DFT (PBE) gives La2RuCuSb4 (space group P-4m2) (-1% biaxial strain in the (100) plane) a theoretical band gap Eg of 0.00 eV.

PBE+D3(BJ) gives Sb₂SiSn (space group R3m, #160) a density of states N(E) averaged over approximately EF ± 0.2 eV of 0.177 states/eV per atom and a Fermi velocity averaged over the Fermi surface of 4.034 10⁵ m/s.

PBE+rVV10L predicts that FeW (space group Cmmm, #65) has a density of states N(E) averaged over approximately EF ± 0.4 eV of 0.802 states/eV per atom and a largest atomic spin magnetic moment of 1.938 Bohr magnetons.

In the lab, CaSi2 (P-3m1) shows a volume of 22.25 Å³/atom (diffraction). revTPSS gives calcium disilicide (space group P4₁32, #213) a volume per atom of 21.3 Å3/atom.

DFT (PBEsol) predicts that L12 Co₃Pt (at a pressure of 20 GPa) has a volume per atom of 10.9 Å3/atom.

PET-OMat-S (machine-learned potential) predicts that AlMo₂ (space group I4/mmm, #139) has an elastic modulus C44 of 76.22 GPa, a Poisson's ratio (Voigt–Reuss–Hill average) of 0.316, a longitudinal sound velocity vl (polycrystalline) of 5.995 km s⁻¹, an isotropic aggregate VS of 3.112 km s⁻¹ and an elastic Debye temperature θD of 415.1 K.

When unstrained SiC (51-layer polytype, R3m) is measured, the volume is 10.34 Å³/atom (diffraction). DFT (PBE) gives 4H-carborundum (+2.4% isotropic strain within the (0001) plane) a volume per atom of 10.9 Å3/atom.

DFT (PBEsol) gives Ge₃Sn (space group P-6m2, #187) a volume per atom of 25.7 Å3/atom.

In the lab, LaNbO4 (C2/c) shows a volume of 13.95 Å³/atom (diffraction). MACE-MPA-0 (machine-learned potential) predicts that scheelite lanthanum orthoniobate has a volume per atom of 14.5 Å3/atom.

In experiments on In0.75Ga0.25P (P63mc), the band gap is 1.6 eV (nanostructure, 10 K, photoluminescence assigned to band-to-band emission). DFT (PBEsol) gives GaIn₃P₄ (space group Pmm2, #25) a theoretical Eg (direct) of 0.721 eV.

r2SCAN meta-GGA gives AlCoMnTa (space group F-43m, #216) a conduction-band effective mass of 1.03 mₑ.

DFT (PBEsol) predicts that Ce2NAs (space group P3m1) has a magnetic moment of 0.50 μB/atom.

PET-OMAD-S (machine-learned potential) gives AsBi₂In₅P₂ (space group Cm, #8) a lowest zone-center optical phonon frequency (negative if imaginary) of 28.06 cm^-1.

PET-OMat-S (machine-learned potential) predicts that HfN₃NbTa (space group Imm2, #44) has a ΔEf of -1.26 eV/atom.

GFN1-xTB (tight binding) predicts that WMo3S5Se3 (space group Pm) (+2.25% shear strain between [010] and [001]) (remark: doubtful: it relaxed to a cell whose proportions differ from the given one's by over 8%) has a lowest zone-center optical phonon frequency (negative if imaginary) of 18.57 cm^-1.

DFT-LDA gives Hf₂SSe₃ (space group Cm, #8) (remark: doubtful) a conduction-band effective mass of 0.43 mₑ.

vdW-DF-cx gives Fe₃La₂Ru₃Si₄ (space group P2/m, #10) a magnetic moment of 0.33 μB/atom.

PET-MAD-S 1.6 (machine-learned potential) predicts that Cs2TiWBr6 (space group P-3m1) has a lowest zone-center optical phonon frequency (negative if imaginary) of -214.8 cm^-1.

DFT (PBE) gives Cd₈S₇Se (space group P3m1, #156) a ρ_calc of 4.742 g/cm3, a nearest-neighbor distance averaged over all atoms of 2.568 Å, a lattice parameter along the a axis of 4.207 Å, a lattice constant c of 27.48 Å and an average distance from the Cd site to its 4 nearest neighbors of 2.577 Å.

r2SCAN meta-GGA gives rutile MgF2 (space group P42/mnm) (remark: doubtful: it includes the strain energy of another functional's geometry) a relative total energy (Pa-3 phase taken as zero) of -56.25 meV atom⁻¹.

PET-OMAD-S (machine-learned potential) predicts that CdO₃Zn₂ (space group Cm, #8) has a volume per atom of 13.1 Å3/atom.

PET-OMAD-S (machine-learned potential) gives BrI₂PbRb (space group P4/mmm, #123) a lowest zone-center optical phonon frequency (negative if imaginary) of -30.90 cm^-1.

Measurements on unstrained WO3 (P21/c) find a volume of 13.24 Å³/atom (diffraction). PET-OMat-S (machine-learned potential) gives cubic tungstia (+2.4% isotropic strain within the (001) plane) a volume per atom of 15.0 Å3/atom.

r2SCAN meta-GGA gives Mg2Ni9O13 (space group C2/m) a largest atomic spin magnetic moment of 1.530 Bohr magnetons.

AM05 predicts that Pd₂Pt₄Si₃ (space group Amm2, #38) (remark: doubtful: it includes the strain energy of another functional's geometry) has a ΔEf of -0.69 eV/atom.

DFT (PBE) predicts that In2GaN2As (space group Imm2) has a compression modulus of 95 GPa.

HSE06 hybrid DFT gives a sheet of Ga2Te2Se a theoretical band gap Eg of 1.28 eV.

r2SCAN+rVV10 predicts that HNiO₂ (space group C2/m, #12) has a density of states N(E) averaged over approximately EF ± 0.4 eV of 0.222 states/eV per atom and a largest atomic spin magnetic moment of 0.763 Bohr magnetons.

DFT (PBEsol) gives NbSi₄W (space group P4/mmm, #123) a ΔEf of -0.51 eV/atom.

r2SCAN meta-GGA predicts that C₂MoSi (space group P3m1, #156) (at a pressure of 12 GPa) has a volume per atom of 11.0 Å3/atom.

DFT (PBEsol) predicts that CSi₅ (space group P3m1, #156) has a volume per atom of 16.6 Å3/atom.

GFN1-xTB (tight binding) gives Ga2AlAs3 (space group I-4m2) (+1% uniaxial strain along [110]) a volume per atom of 23.3 Å3/atom.